Computed values

crystal & space group & system & functional & remark & result & experiment \\
\hline
Ge2SiN4 & Cc & - & PET-MAD-S 1.6 (machine-learned potential) & - & atomic volume 10.6 A^3/atom & - \\
KLuHf2Se6 & Amm2 & - & DFT (PBE) & doubtful: it includes the strain energy of another functional's geometry & E_form -1.19 eV per atom & - \\
hexagonal V9Re4As & P6_3/mmc, #194 & - & DFT (PBE) & - & atomic volume 14.9 A^3/atom & - \\
MoSeTe & - & sheet, +2.4% biaxial strain in its plane & DFT (PBEsol) & doubtful & E_vac − E_CBM 4.44 eV & - \\
WMoO6 & - & sheet, +0.75% biaxial strain in its plane & DFT (PBE) & - & E(ε) − E(0) 0.799 meV per atom; average in-plane stress (tensile positive) 1.283 N/m & - \\
rhombohedral YGaO3 & R-3c, #167 & - & GW (G0W0@PBE) & - & calculated VBM–CBM gap 5.41 eV & - \\
orthorhombic Pb3HfF10 & Pmmm, #47 & - & PBEsol0 & - & calculated smallest direct gap 5.394 eV & - \\
tetragonal Ba3Zr2Te7 & I4/mmm, #139 & - & DFT (PBEsol) & - & E_form -1.20 eV per atom & - \\
rock-salt HfN & Fm-3m & - & DFT (r2SCAN) & - & atomic volume 11.5 A^3/atom & volume 11.53 Å³/atom (diffraction) \\
Li2PdO2 & Immm & +2% biaxial strain in the (100) plane & PW91 & - & calculated VBM–CBM gap 1.14 eV & - \\
rhombohedral sodium tantalum oxide & R3c, #161 & - & DFT (PBE) & doubtful: it includes the strain energy of another functional's geometry & E_form -2.64 eV per atom & NaTaO3 (orthorhombic perovskite, Pnma): formation enthalpy -1378 kJ/mol (powder, 298 K, oxide melt solution calorimetry with thermochemical cycle) \\
orthorhombic TaWMo2 & Cmm2, #35 & - & MACE-MPA-0 (machine-learned potential) & - & bulk modulus B 321 GPa & - \\
trigonal SiZrSnS6 & P3m1, #156 & - & DFT (PBE) & - & E_form -0.38 eV per atom & - \\
Pd3CuSn4 & P-3m1 & - & PET-OMat-S (machine-learned potential) & - & stiffness matrix element C44 47.42 GPa; Voigt-Reuss-Hill Poisson ratio ν_VRH 0.396; speed of sound (longitudinal, polycrystalline) 3.628 km s⁻¹; isotropic aggregate V_S 1.505 km s⁻¹; θ_D^el 185.6 K & - \\
HfZr3Se8 & C2/c & - & DFT (PBE) & - & E_form -1.23 eV per atom & - \\
orthorhombic Mg3Zn5Te8 & Pmm2, #25 & Pmm2 order with 54% unlike pairs & DFT (PBEsol) & - & conduction-band effective mass 0.11 m_e & - \\
TaNO & C2/m & -1% uniaxial strain along [010] & DFT (PBEsol) & - & d_max from Ta to its first coordination shell 2.327 Å; average lateral strain 0.307 % & - \\
WMoS2Te2 & P-6m2 & at 6 GPa & MS2 & doubtful: the gap is so narrow that the bands may be crossed or inverted & calculated VBM–CBM gap 0.06 eV & - \\
tetragonal Ti2MnFe & P4/mmm, #123 & +2.25% biaxial strain in the (001) plane, other dimensions held & LDA (VWN) & - & average DOS within approximately ±0.2 eV of the Fermi level 0.764 states/eV per atom; average Fermi velocity 3.325 10⁵ m/s; DOS spin polarization near E_F -28.49 %; largest atomic spin magnetic moment 0.562 μ_B & - \\
monoclinic Hf2Ta3WC6 & Cm, #8 & -1% biaxial strain in the (001) plane & DFT (PBEsol) & - & average DOS within approximately ±0.4 eV of the Fermi level 0.316 states/eV per atom & - \\
orthorhombic BaPbZr2O6 & Pmm2, #25 & - & HSE06@PBE & - & calculated VBM–CBM gap 4.85 eV & - \\
NbV3Ni2B & Fd-3m & - & DFT (PBE) & - & largest atomic spin magnetic moment 0.430 μ_B & - \\
orthorhombic MnFe4Co3 & Cmm2, #35 & - & WC & - & magnetization M 2.07 μ_B/atom & - \\
orthorhombic silver sulphide & Cmcm, #63 & -1% biaxial strain in the (001) plane & hybrid DFT (HSE06) & - & calculated VBM–CBM gap 2.23 eV & unstrained Ag2S (α, P21/c): band gap 0.9 eV (bulk, approximate value) \\
rhombohedral ScGa2AlO6 & R3, #146 & - & PBEsol0 & - & calculated smallest direct gap 6.699 eV & - \\
tetragonal Mo2Al & I4/mmm, #139 & on the lattice of Cr2Al & DFT (PBEsol) & - & average DOS within approximately ±0.2 eV of the Fermi level 0.948 states/eV per atom; average Fermi velocity 3.269 10⁵ m/s & - \\
Cd2SeTe & P-4m2 & - & DFT (PBE) & doubtful: it includes the strain energy of another functional's geometry & E_form -0.59 eV per atom & - \\
trigonal Ti2SSe3 & P3m1, #156 & - & PBE+D3(BJ) & - & stiffness matrix element C33 56.60 GPa; stiffness matrix element C44 21.22 GPa & - \\
ilmenite-type ZnSnO3 & R-3 & +1% biaxial strain in the (0001) plane & DFT (PBE) & - & E(ε) − E(0) 2.345 meV per atom; direction-averaged in-plane stress σ_ip (positive for tension) 3.090 GPa & - \\
trigonal Hg2SSe & P3m1, #156 & - & DFT (PBE) & - & lowest zone-center optical phonon frequency (negative if imaginary) 22.41 cm⁻¹ & - \\
trigonal HgSnSe3 & P3m1, #156 & - & PBE+D3(BJ) & - & unit-cell parameter a 3.984 Å; cell length c 9.166 Å; density 7.331 g/cm³; avg. NN distance r_NN 2.731 Å; shortest bond length from Sn to its first coordination sphere 2.755 Å; d_max from Sn to its first coordination shell 2.848 Å & - \\
PbSnO2Se & I4mm & - & DFT (PBEsol) & - & unit-cell parameter a 3.720 Å; cell length c 12.63 Å; density 8.298 g/cm³; avg. NN distance r_NN 2.377 Å & - \\